CdAlSbTe [Pmn21] by HSE06 => calculated least direct gap 1.74 eV
manganese germanide (Mn12Ge5) [I4/m], wavelength: 633, thickness: 10 by r²SCAN => redness a* less yellowness b* -6.6
S3 Sb1 Sc1 [P21/m] by r²SCAN => electronic permittivity 8.16
CaAg2O4 [I41/a] by r2SCAN+rVV10 => formation energy -1.2 eV/atom
P2 Se3 [P21/c] by HSE06+D3 => net magnetic moment 0.0 μB/atom
thallium manganese sulfide (Tl2Mn3S6) [C2/m] by r²SCAN => density 5.30 g/cm³, energy above competing phases 4 meV/atom, cohesive energy 3.62 eV/atom, states at Fermi level 0.38 per eV per atom
galaxite (MnAl2O4), (210) face by r2SCAN+U (remark: may be polar) => surface energy 2.0 J/m2
Pt-In compound Pt3In7 [Im-3m] by PBEsol => net magnetic moment 0.0 μB/atom
L12 Ni3Ge [Pm-3m] by r²SCAN => mean linear thermal expansion at 300 K in the full quasi-harmonic approximation by r2SCAN 13.2 10⁻⁶/K, share of the positive part of the expansion at 300 K that modes with a negative Grüneisen parameter cancel, by r2SCAN 0.00 %
C1 O5 Ti4 [C2/m] by r²SCAN => mean ε2 of the transitions between bands from 800 to 2500 nm 8.6, mean absorption of a small sphere in water from 700 to 1350 nm 16.2 μm² per μm³, mean absorption of a small sphere in water from 400 to 700 nm 12.2 μm² per μm³
tin phosphide (Sn4P3) [R-3m] by optB86b-vdW => formation energy -0.1 eV/atom
chromium cobalt silicide (CrCoSi) [Pnma] by r²SCAN => density 6.43 g/cm³, energy above competing phases -62 meV/atom, cohesive energy 4.68 eV/atom
Sc6GeS3 [C2/m], spin-orbit: if heavy by r²SCAN => phonon-limited resistivity at 300 K along the best direction in r2SCAN, with any correction for spin-orbit coupling 38.12 μΩ cm, ratio of the highest to the lowest resistivity by direction in r2SCAN, with any correction for spin-orbit coupling 1.48, phonon-limited resistivity at 77 K by Ziman's formula in r2SCAN, with any correction for spin-orbit coupling 5.44 μΩ cm, rise of the phonon-limited resistivity with temperature at 300 K in r2SCAN, with any correction for spin-orbit coupling 0.380 % per K, Drude lifetime of the electrons at 300 K in r2SCAN, with any correction for spin-orbit coupling 13.7 fs, plasma energy in r2SCAN, with any correction for spin-orbit coupling 2.86 eV
ordered Zr0.8Ti0.2N [I4/m] by r²SCAN => spread of the superconducting gap over the Fermi surface in r2SCAN, with any correction for spin-orbit coupling 43 %, London penetration depth without defects 37 nm, coherence length without defects in r2SCAN, with any correction for spin-orbit coupling 35 nm, product of λ and the phonons' mean square energy in r2SCAN, with any correction for spin-orbit coupling 1161 meV², logarithmic mean energy of the phonons that couple in r2SCAN, with any correction for spin-orbit coupling 24.2 meV
strontium nickel tantalum oxide (Sr2NiTaO6) [I4/m] by Meep, on r2SCAN => wire-grid extinction ratio at 365 nm 5.5 dB, wire-grid transmittance at 365 nm 81 %
strontium magnesium gallium nitride (SrMg2Ga2N4) [P4/m] by r²SCAN => electronic permittivity 5.49, lowest optical vibration at Γ 50 cm⁻¹, highest vibration at Γ, with the longitudinal shift 769 cm⁻¹, mean frequency of the polar vibrations 102 cm⁻¹
La-Rh-In compound LaRhIn2 [Cmcm] by r2SCAN+rVV10 => shear modulus 30 GPa, Young's modulus 81 GPa
calcium aluminum oxide (CaAl2O4) [P21/m] by r2SCAN+rVV10 => density 3.66 g/cm³, energy above competing phases -17 meV/atom, cohesive energy 6.40 eV/atom; vs experiment: CaAl2O4 (monoclinic, P21/c): density 2.95 g/cm³
Cl1 La5 N4 [C2/m] by vdW-DF3-opt2 => volume 19 Å³/atom
InSb-IV [Cmcm] by r2SCAN+rVV10 => formation energy -0.1 eV/atom; vs experiment: InSb (zincblende, F-43m): formation enthalpy -29.3 kJ/mol (298 K)
cesium molybdenum oxide (Cs2Mo3O10) [C2/c] by r2SCANh => formation energy -2.2 eV/atom; vs experiment: formation enthalpy -3077 kJ/mol (monoclinic, powder, 298.15 K, solution calorimetry)
magnesium zirconium oxide (MgZrO3) [R-3] by r²SCAN => formation energy -3.4 eV/atom
Sc-Cu compound Sc2Cu17 [R-3m] by r²SCAN => volume 13 Å³/atom
BaBS3 [P1] by r2SCAN+rVV10 => static permittivity behind the polarons 8.8
Ca1 Ge2 O3 [Pnma] by r²SCAN => volume 15 Å³/atom
Fe-Ni compound Fe7Ni5 [Cmmm] by r²SCAN => density 8.29 g/cm³, energy above competing phases 55 meV/atom, cohesive energy 4.70 eV/atom, states at Fermi level 0.69 per eV per atom
Cs1 S4 Sb2 [P-1] by DD-r2SCANH with spin-orbit coupling => calculated band gap 2.2 eV; vs experiment: optical gap 2.05 eV (at an unstated temperature)
Mg2GeSiN4 [Pmn21] by Boltzmann equation in r2SCAN => share of the lattice thermal conductivity that is tunnelling between modes at 300 K by the Boltzmann equation in r2SCAN 0.37 %, ratio of the best direction's lattice thermal conductivity to the worst's at 300 K by the Boltzmann equation in r2SCAN 1.67, lattice thermal conductivity in its worst direction at 300 K by the Boltzmann equation in r2SCAN 44.95 W/(m K), mean width of the phonons, as a share of their frequency, at 300 K by the Boltzmann equation in r2SCAN 0.41 %, mean lattice thermal conductivity at 300 K by the Boltzmann equation in r2SCAN 63.48 W/(m K), mean lattice thermal conductivity in r2SCAN at 300 K in grains of 20 nm 9.54 W/(m K)
magnesium scandium oxide (Mg2ScO3) [Immm] by r²SCAN => density 3.89 g/cm³, energy above competing phases 222 meV/atom, cohesive energy 5.53 eV/atom, states at Fermi level 0.18 per eV per atom
Mg-Au-Sn compound Mg7Au2Sn [R-3m], start: HSE06 by G0W0 from HSE06 with spin-orbit coupling => margin of the class by G0W0 0.10 eV, inversion energy by G0W0 (negative if inverted) -0.10 eV
rock-salt PaN by r2SCAN, from the optical spectrum => plasma energy of the free electrons 4.61 eV
Cr1 K1 O8 S2 [C2/m] by r2SCAN+U => bulk modulus 42 GPa